Computed values

We ran PBEsol on magnesium germanium nitride in R-3m, #166 (on the lattice of MgSnN2) (remark: doubtful) and found that its static relative permittivity is 65.5.

We ran PBE on ZrWN₂ in P-6, #174 (-2% biaxial strain in the (0001) plane) and found that its DOS within ~0.4 eV of E_F is 0.162 states/eV per atom, its energy difference ΔE with respect to the unstrained lattice is 18.09 meV atom⁻¹ and its mean in-plane normal stress in the tension-positive convention is -12.18 GPa.

When GaAlP2 in P3m1 is calculated with rSCAN, the cell volume per atom is 20.3 A^3/atom.

We ran PBEsol on CaTaO3 in Pm-3m and found that its softest optical mode frequency at q = 0 (negative if unstable) is -81.89 cm-1.

When ordered BaZr₀.₅Ti₀.₅O₃ in Fm-3m, #225 (+1% uniaxial strain along [110]) is calculated with r2SCAN, the cell volume per atom is 13.8 A^3/atom.

When gamma-TiCu in P4/nmm, #129 is calculated with r2SCAN, the DOS within ~0.2 eV of E_F is 0.574 states/eV per atom.

When ZrHfGeN in R3m (+3% uniaxial strain along [0001]) is calculated with PBEsol, the DOS within ~0.2 eV of E_F is 0.386 states/eV per atom, the ⟨v_F⟩ is 6.525 10⁵ m/s and the uniaxial tensile stress (negative in compression) is 4.056 GPa.

When In₂Hf₂O₇ in C2/m, #12 is calculated with MACE-MPA-0 (machine-learned potential), the softest optical mode frequency at q = 0 (negative if unstable) is 45.53 cm-1.

We ran LDA on CoSb2 in Pnnm and found that its DOS within ~0.2 eV of E_F is 0.344 states/eV per atom.

When hcp Li in P63/mmc (+1% uniaxial strain along [11-20]) is calculated with MEAM (force field) (remark: without LO-TO splitting), the highest Γ-point phonon frequency is 252 cm-1.

We ran HSE06@PBE on ordered In₀.₆Al₀.₂Ga₀.₂As in Cm, #8 and found that its calculated lowest direct bandgap is 0.848 eV.

We ran PBEsol on ordered In₀.₅Al₀.₅P₀.₂₅As₀.₇₅ in R3m, #160 (-0.8% biaxial strain in the (11-20) plane) and found that its DOS within ~0.2 eV of E_F is 0.446 states/eV per atom, its energy difference ΔE with respect to the unstrained lattice is 0.972 meV atom⁻¹ and its mean in-plane normal stress in the tension-positive convention is -0.900 GPa.

We ran r2SCAN+rVV10 on beta-indium monoselenide in P6₃/mmc, #194 and found that its elastic tensor component C13 is 11.93 GPa, its elastic tensor component C33 is 34.79 GPa and its elastic tensor component C44 is 8.97 GPa.

When hexagonal zinc(II) sulfide is calculated with PBEsol, the elastic tensor component C33 is 139.1 GPa, the elastic tensor component C44 is 28.71 GPa, the Poisson's ratio (Hill) is 0.304, the longitudinal sound speed in the polycrystalline material is 5.298 km s⁻¹, the isotropic aggregate V_S is 2.811 km s⁻¹ and the Debye temperature from elastic constants is 346.1 K. Measurements on it find a C33 of 140 GPa (single crystal, ultrasonic), a C44 of 28 GPa (single crystal, ultrasonic) and a Poisson's ratio of 0.31 (single crystal). Measurements on ZnS (F-43m) find a longitudinal speed of sound of 5.4 km/s (from the elastic moduli and density), a transverse speed of sound of 2.776 km/s (295 K, Voigt-Reuss-Hill average of measured elastic constants) and a Debye temperature of 339 K (calorimetric, low-temperature heat capacity).

When a sheet of CoNiBr₄ is calculated with r2SCAN, the ionization potential is 6.75 eV.

When ZrNb₃O₈ in Cmmm, #65 is calculated with LDA, the bulk elastic modulus is 254 GPa.

When ordered Si₀.₅Ge₀.₅ in P3m1, #156 is calculated with PBEsol, the cell volume per atom is 21.5 A^3/atom.

We ran r2SCAN on ordered Ge₀.₅SiSn₀.₅C in Cm, #8 (+1.5% uniaxial strain along [010]) and found that its DOS within ~0.2 eV of E_F is 0.028 states/eV per atom, its energy difference ΔE with respect to the unstrained lattice is 2.069 meV atom⁻¹ and its uniaxial tensile stress (negative in compression) is 3.042 GPa.

We ran PBEsol on a sheet of HfTeSe₂ and found that its calculated energy band gap is 0.00 eV.

We ran PET-OMat-S (machine-learned potential) on scandium(III) oxide in R-3c, #167 (-1% uniaxial strain along [1-100]) (remark: without LO-TO splitting) and found that its highest Γ-point phonon frequency is 627 cm-1. When unstrained Sc2O3 (Ia-3) is measured, the highest zone-centre phonon is 669 cm⁻¹ (powder, Raman).

We ran HSE06@PBE on BaNaAgSnSe4 in C2 (at 2 GPa) and found that its calculated lowest direct bandgap is 1.993 eV.

We ran MACE-MPA-0 (machine-learned potential) on ordered YSc₁.₅Al₀.₅N₃ in C2/m, #12 (at 15 GPa) and found that its cell volume per atom is 11.3 A^3/atom.

We ran vdW-DF-cx on TaSbO₅ in Pmma, #51 (remark: without LO-TO splitting) and found that its highest Γ-point phonon frequency is 944 cm-1.

We ran PBEsol on ordered TiGe₀.₂₅Si₁.₇₅ in C2, #5 (+3% uniaxial strain along [001], other dimensions held) and found that its mean nearest-neighbor separation is 2.575 Å, its shortest Si–neighbor distance in the first coordination shell is 2.540 Å and its distance from Si to its farthest first-shell neighbor is 3.262 Å.